Calculated properties

Compound & Symmetry & Case & Functional & Remark & Result & expt. \\
\hline
MgTiO2 & P-6m2 & - & DFT (r2SCAN) & - & magnetic moment 0.00 Bohr magnetons per atom & - \\
GdAg14Cd6GaSn6Te14Se14 & P1 & - & r2SCAN+rVV10 & - & volume 30.0 A^3/atom & - \\
intermetallic FeNi2Zn & I4/mmm & - & DFT (r2SCAN) & - & volume 11.4 A^3/atom & - \\
calcium nickel hafnium oxide Ca2NiHfO6 & P21/c & - & hybrid DFT (HSE06) & - & calculated bandgap 2.62 eV & - \\
LaCuSb & P63/mmc & - & DFT (r2SCAN) & - & volumetric mass density 7.22 g/cm³; decomposition energy ΔE_d (compound minus competing phases) 93 meV per atom; cohesive energy of the solid 4.39 eV per atom; DOS at the Fermi level 0.10 per eV per atom & - \\
intermetallic NiCu4Zn & P-6 & - & DFT (r2SCAN) & - & volume 11.5 A^3/atom & - \\
tantalum selenide TaSe2 & R-3m & - & r2SCAN+D4 & - & shear modulus 26 GPa; Young's modulus (Y) 63 GPa & - \\
titanium tantalum nitride Ti5Ta2N8 & P-1 & - & DFT-PBEsol & - & shear modulus 184 GPa; Young's modulus (Y) 453 GPa & - \\
Zn6Si5O16 & I-43m & - & DFT (r2SCAN) & - & magnetic moment 0.00 Bohr magnetons per atom & - \\
tin molybdenum fluoride SnMo2F8 & P-1 & - & hybrid DFT (HSE06) & - & calculated minimum direct band gap 3.96 eV & - \\
silver mercury ruthenium oxide AgHgRu2O7 & Imma & - & DFT (r2SCAN) & - & heat of formation -0.80 eV per atom & - \\
GdHf3Ti7AsO24 & P1 & - & DFT (r2SCAN) & - & volumetric mass density 5.93 g/cm³; decomposition energy ΔE_d (compound minus competing phases) 47 meV per atom; cohesive energy of the solid 6.79 eV per atom & - \\
Ni2B & Fddd & - & DFT (r2SCAN) & - & bulk modulus K 278 GPa & Ni2B (I4/mcm): bulk modulus 236.8 GPa (powder, high-pressure X-ray diffraction) \\
cesium lead indium bromide Cs6Pb5InBr18 & P21 & (010) surface plane & r2SCAN+rVV10 & - & surface formation energy 0.23 J m⁻² & - \\
intermetallic Zr3Au4Sn4 & I-42m & - & hybrid DFT (HSE06) & - & calculated minimum direct band gap 1.16 eV; calculated SOC-corrected band gap 0.59 eV & - \\
magnesium osmium sulfide Mg19OsS20 & Pmmm & - & hybrid DFT (HSE06) & - & calculated SOC-corrected band gap 1.72 eV & - \\
CaGe2S5 & Cmce & - & DFT (r2SCAN) & - & volumetric mass density 2.77 g/cm³; decomposition energy ΔE_d (compound minus competing phases) 34 meV per atom; cohesive energy of the solid 3.97 eV per atom & - \\
Ni26Pt5AuGe29Si2B & Pm & - & DFT (r2SCAN) & - & decomposition energy ΔE_d (compound minus competing phases) 40 meV per atom; DOS at the Fermi level 0.27 per eV per atom & - \\
Cu5Si2S7 & Cc & - & DFT (r2SCAN) & - & volume 17.4 A^3/atom & volume 17.54 Å³/atom (diffraction) \\
SrRu2O4 & P21/m & - & DFT (r2SCAN) & the magnetic order is undecided & magnetic moment 0.29 Bohr magnetons per atom & - \\
La3NTe3 & Pnma & - & r2SCAN+rVV10 & - & heat of formation -1.88 eV per atom & - \\
MgInAsTe & P3m1 & temperature: 300, doping: 19 & scattering in proportion to the density of states in r2SCAN with spin-orbit coupling & - & Seebeck coefficient α at 300 K for 10¹⁹ cm⁻³ electron doping with relaxation time τ ∝ 1/DOS -21 μV/K; thermopower at 300 K for 10¹⁹ cm⁻³ hole doping with a scattering rate proportional to the density of states 134 μV/K & - \\
BeGa2SiN4 & Pc & - & DFT (r2SCAN) & - & calculated bandgap 4.20 eV & - \\
intermetallic PtCu & P4/mmm & - & DFT (r2SCAN) & - & heat of formation -0.15 eV per atom & - \\